Computed values

TlSbBr6 [C2/m] was studied in DFT-PBEsol, where its volume equals 37 Å³/atom.
SrLaInSn [F-43m] was studied in DFT-PBEsol, where its volume equals 30 Å³/atom.
Within DFT-PBEsol, MnBiSbO6 [P312] (remark: doubtful) is found to have a volume of 12 Å³/atom.
InF [P4/nmm] was studied in r²SCAN+rVV10, where its volume equals 19 Å³/atom.
ScInAl2N4 [I-4] was studied in DFT-r2SCAN, where its volume equals 13 Å³/atom.
MgCdSeS [I41md] was studied in DFT-HSE06, where its volume equals 20 Å³/atom.
Within DFT-r2SCAN, Y6MoO12 [R-3] (-3% uniaxial strain along [11-20]) is found to have a volume of 13 Å³/atom.
Within DFT-r2SCAN, FeNi2Te3 [R-3c] is found to have a volume of 19 Å³/atom.
Experiment gives AlAs (F-43m) a volume of 22.67 Å³/atom (diffraction). zinc-blende AlAs [F-43m] was studied in PBEsol+SOC, where its volume equals 23 Å³/atom.
MgBeSbH [P3m1] was studied in DFT-PBEsol, where its volume equals 15 Å³/atom.
CaNiSe2 [Cmcm] was studied in DFT-r2SCAN, where its volume equals 23 Å³/atom.
Within DFT-r2SCAN, Cu2CdSnSSe3 [Cm] is found to have a volume of 24 Å³/atom.
Within optB86b-vdW, Rh3Al5 [P-6m2] is found to have a volume of 15 Å³/atom.
Within DFT-PBEsol, Ag3SO4F [P-43m] (at 8 GPa) is found to have a volume of 12 Å³/atom.
Y2Si [R-3m] was studied in LAK, where its volume equals 31 Å³/atom.
Ta2Ga [P63/mmc] was studied in HSEsol+SOC, where its volume equals 16 Å³/atom.
SrZnAsI [R-3m] was studied in r²SCAN+D3(BJ), where its volume equals 29 Å³/atom.
Measurements on Sb2SeTe2 (R-3m) find a volume of 30.32 Å³/atom (302 K, diffraction). tetradymite-type Sb2SeTe2 [R-3m] was studied in rVV10, where its volume equals 32 Å³/atom.
Within rVV10, ReSSe [P3m1] (remark: doubtful: two programs disagree under rVV10) is found to have a volume of 20 Å³/atom.
Within r²SCAN+SOC, In4NPAs2 [P3m1] is found to have a volume of 24 Å³/atom.
Ga2Al2P3Sb [Cmm2] was studied in PET-OMAD-S (machine-learned potential), where its volume equals 22 Å³/atom.
Within DFT-r2SCAN, Ag2ScF5 [Immm] (pressurized to 6 GPa) is found to have a volume of 13 Å³/atom.
Within GFN1-xTB (tight binding), Sn5Ge2Si3 [R3m] (pressurized to 2 GPa) is found to have a volume of 27 Å³/atom.
MgCdZnSe3 [P63mc] was studied in PET-OMAD-S (machine-learned potential), where its volume equals 26 Å³/atom.